Computed values

According to DFT-PBE, HfS2Se2Zr (Cm) has a calculated direct gap Eg,dir of 0.450 eV.
According to DFT-PBEsol, the PbS2Zn(11-20) surface (R3m) (5.8 Å film) has a calculated direct gap Eg,dir of 1.910 eV.
At the HSE06@PBE level, AsGa6P3Sb2 (C2) shows a calculated direct gap Eg,dir of 1.055 eV.
According to LAK, the (010) surface of In2GaAlAs4 (Cm) (8.4 Å film) has a calculated direct gap Eg,dir of 1.585 eV.
At the DFT-PBEsol level, the ordered Hf0.5Ti0.5O2(010) surface (P21212) (10.1 Å film) shows a calculated direct gap Eg,dir of 2.887 eV.
As measured, Zr0.5Ti0.5O2 (alloy, Pbcn) has a band gap of 3.65 eV (diffuse reflectance at room temperature). According to DFT-PBE, ordered Zr0.5Ti0.5O2 (Pmma) has a calculated direct gap Eg,dir of 2.167 eV.
In experiments on La2O3 (C-form, Ia-3), the optical gap is 5.6 eV (film, onset of strong absorption, UV absorption edge). At the PBE+D4 level, hexagonal La2O3 shows a calculated direct gap Eg,dir of 3.977 eV.
Experimentally, bulk SnO2 (rutile, P42/mnm) has a band gap of 3.6 eV (direct, low temperature). At the HSE06+D3(BJ) level, the (0001) surface of SnO2 (P3121) (8.3 Å film) shows a calculated direct gap Eg,dir of 3.472 eV.
According to DFT-HSE06, a free-standing 2D crystal of ordered Hf0.5Zr0.5S2 (C2/m) (3 layers) has a calculated direct gap Eg,dir of 1.955 eV.
At the DFT-PBEsol level, the ordered Sc0.6In0.4N(010) surface (Immm) (4.6 Å film) shows a calculated direct gap Eg,dir of 1.427 eV.
According to HSE06@PBE, HfO4Si (Cmmm) has a calculated direct gap Eg,dir of 3.737 eV.
In experiments on MgZnO2 (alloy, P63mc), the band gap is 4.5 eV (film). According to DFT-PBEsol, the (11-20) surface of MgZnO2 (R-3m) (9.0 Å film) has a calculated direct gap Eg,dir of 1.131 eV.
According to DFT-PBEsol, the (001) surface of Cu4TiS4 (I-42m) (15.7 Å film) has a calculated direct gap Eg,dir of 1.429 eV.
According to rVV10, MoSTe (R3m) has a calculated direct gap Eg,dir of 1.308 eV.
According to vdW-DF2, the ordered Sn0.5Ge0.5S(010) surface (Cm) (7.9 Å film) has a calculated direct gap Eg,dir of 1.252 eV.
According to RPBE, the ordered Hf0.5Zr0.5O2(110) surface (I41/a) (3.6 Å film) has a calculated direct gap Eg,dir of 3.806 eV.
According to PBE0@PBE, GeN2OSi (Cc) has a calculated direct gap Eg,dir of 6.178 eV.
According to r2SCAN+D3(BJ)-ATM, CCaFKO3 (P-6m2) has a calculated direct gap Eg,dir of 5.003 eV.
According to DFT-HSE06, Hg2S2TeZn (Imm2) has a calculated direct gap Eg,dir of 0.727 eV.
At the r2SCAN+D3(BJ) level, a (100) slab of LaOSbZn (about 8 Å thick (on the ordered crystal's own axes), with Bi for the outermost Sb) shows a calculated direct gap Eg,dir of 0.456 eV.
According to rev-vdW-DF2, a free-standing 2D crystal of GeO3Ti (R-3) (1 layer) has a calculated direct gap Eg,dir of 2.126 eV.
According to PBE+D3, a free-standing 2D crystal of Janus SSeSn (P3m1) (2 layers) has a calculated direct gap Eg,dir of 1.190 eV.
At the DFT-PBEsol level, the AlAs3In2(100) surface (I-4m2) (8.4 Å film) shows a calculated direct gap Eg,dir of 1.075 eV.
According to PW91, alpha-NaS (P-62m) has a calculated direct gap Eg,dir of 1.776 eV.
Measurements on bulk BiSbSe2Te (alloy, R-3m) find a band gap of 0.16 eV (300 K, onset of infrared transmittance). According to r2SCAN+rVV10, a free-standing 2D crystal of BiSbSe2Te (R3m) (3 layers) has a calculated direct gap Eg,dir of 0.846 eV.
According to HSE06@PBE, GeHfO4 (I-4m2) has a calculated direct gap Eg,dir of 5.103 eV.
In experiments on O2Zr (tetragonal, P42/nmc), the smallest direct gap is 5.87 eV (film, nanostructure, 5 nm layers in Al2O3 nanolaminate, Al2O3 absorption subtracted, optical transmission and reflection). According to DFT-PBEsol, the O2Zr(100) surface (P42/nmc) (3.6 Å film) has a calculated direct gap Eg,dir of 3.631 eV.
According to HSE06@PBE, SnGeSb4Te8 (Cm) (remark: doubtful: the step to a band edge, which was taken from another method's bands, may not hold here) has a calculated direct gap Eg,dir of 0.266 eV.
In the lab, bulk BiSb3Te6 (alloy, R-3m) shows a band gap of 0.17 eV (FTIR absorption edge). According to DFT (LDA), a free-standing 2D crystal of BiSb3Te6 (Pm) (2 layers) has a calculated direct gap Eg,dir of 0.417 eV.
According to HSE06@PBE, MgPbSSe (R3m) has a calculated direct gap Eg,dir of 1.663 eV.
At the DFT-r2SCAN level, ClLi4N (R-3m) shows a calculated direct gap Eg,dir of 2.499 eV.
According to HSE06@PBE, the PbSe2Sn(11-20) surface (R-3m) (8.5 Å film) has a calculated direct gap Eg,dir of 1.266 eV.